Computed values

| compound | space group | case | method | remark | result | experiment |
|---|---|---|---|---|---|---|
| LiMg | No. 166 | - | DFT-PBE | - | average volume per atom 21.1 Å³ per atom | - |
| AlGaInP₃ | No. 8 | under biaxial strain of +1.5% in the (100) plane, other dimensions fixed | DFT-PBE | - | electron effective mass 0.11 m₀ | - |
| ABW-type AlCsSiO₄ | - | - | DFT-PBEsol | - | average volume per atom 16.4 Å³ per atom | volume 16.22 Å³/atom (diffraction) |
| Zr₂TiO₆ | No. 71 | under 6 GPa | DFT-PBE | - | length of lattice vector a 3.548 Å; cell length b 4.988 Å; lattice constant c 10.52 Å; calculated density 5.824 g/cm³; ⟨dNN⟩ 2.120 Å; minimum first-shell distance around Zr 2.166 Å | - |
| PbHgFe₄ | No. 187 | - | DFT-PBEsol | doubtful | net magnetization 1.64 μB/atom | - |
| ilmenite-type MnGeO₃ | No. 148 | -1.2% [0001] uniaxial strain | DFT-r2SCAN | - | maximum spin magnetic moment on a single atom 4.505 Bohr magnetons; strain-induced change in total energy 1.057 meV/atom; applied uniaxial stress (σ > 0 for tension) -2.498 GPa | unstrained MnGeO3 (R-3): ordered moment 4.6 μB (for Mn, 4.2 K, time-of-flight neutron powder diffraction) |
| TiYO₃ | No. 161 | - | SevenNet-l3i5 (machine-learned potential) | without LO-TO splitting | highest optical phonon frequency at Γ 486 cm⁻¹ | TiYO3 (Pnma): highest zone-centre phonon 650 cm⁻¹ (single crystal, 80 K, polarized Raman scattering) |
| MgCuO₂ | No. 123 | constrained to the CuMnO₂ lattice | DFT-PBE | - | net magnetization 0.00 μB/atom | - |
| WMgSr₂O₆ | No. 127 | - | revPBE | doubtful: it includes the strain energy of another functional's geometry | relative energy vs. I4/m ordering 182.8 meV/atom | - |
| Na₄Cs | No. 71 | - | DFT-r2SCAN | - | average volume per atom 52.0 Å³ per atom | - |
| VTi₃O₈ | No. 115 | -1.5% [001] uniaxial strain | MACE-MPA-0 (machine-learned potential) | - | strain-induced change in total energy 0.932 meV/atom; applied uniaxial stress (σ > 0 for tension) -1.718 GPa | - |
| InGa3Se3S | P3m1 | +1% biaxial strain in the (0001) plane | optB88-vdW | - | mh* (harmonic average over directions) 0.179 m₀ | - |
| Ti2Ag | I4/mmm | +1.5% uniaxial strain along [110] | EAM (force field) | - | average volume per atom 17.9 Å³ per atom | - |
| TaAsI | P-6m2 | - | DFT-r2SCAN | doubtful: it includes the strain energy of another functional's geometry | ΔEf -0.07 eV/atom | - |
| B-Nb2O5 | C2/c | -1.5% uniaxial strain along [100], other dimensions held | DFT-PBEsol | - | strain-induced change in total energy 2.575 meV/atom; applied uniaxial stress (σ > 0 for tension) -4.330 GPa | - |
| MoWTe₄ | No. 51 | - | optB88-vdW | - | mh* (harmonic average over directions) 1.277 m₀; isotropic shear modulus μ (Hill approximation) 23.56 GPa; Young's modulus E in the Hill approximation 58.44 GPa; VRH Poisson's ratio 0.240 | - |
| spinel Ga₂CoO₄ | - | +1% [110] uniaxial strain | DFT-PBE | - | maximum spin magnetic moment on a single atom 2.540 Bohr magnetons; strain-induced change in total energy 0.614 meV/atom; applied uniaxial stress (σ > 0 for tension) 1.963 GPa | - |
| Bi₂YO₄Cl | No. 123 | under biaxial strain of +2.25% in the (110) plane | DFT-PBEsol | - | out-of-plane strain normal to (110) -0.754 % | - |
| alpha-Ga₂O₃ | - | - | DFT-PBE | - | average volume per atom 10.0 Å³ per atom | Ga2O3 (C2/m): volume 10.44 Å³/atom (273 K, diffraction) |
| SnGeSe₂ | - | 2D sheet, isotropic in-plane strain of +2.4% | PW91 | doubtful | conduction band minimum below the vacuum level 3.78 eV | - |
| AlB3N3P | Pmm2 | - | PBEsol+D3 | doubtful | mh* (harmonic average over directions) 0.456 m₀ | - |
| Pd3Cu3Sn2 | R-3m | - | DFT-PBE | - | calculated density 9.982 g/cm³; ⟨dNN⟩ 2.683 Å; length of lattice vector a 4.418 Å; lattice constant c 22.07 Å; mean first-shell distance at the Pd site 2.867 Å | - |
| Bh PtCo | - | - | DFT (LDA) | - | density of states N(E) averaged over approximately EF ± 0.2 eV 1.013 states/eV per atom; average electron speed at the Fermi level 3.602 10⁵ m/s; near-EF spin polarization -63.56 %; maximum spin magnetic moment on a single atom 1.857 Bohr magnetons | PtCo (CuAuI type, P4/mmm): ordered moment 1.6 μB (for Co, ordered) |
| fcc Cu | - | - | DFT-PBE | - | average volume per atom 11.9 Å³ per atom | volume 11.83 Å³/atom (diffraction) |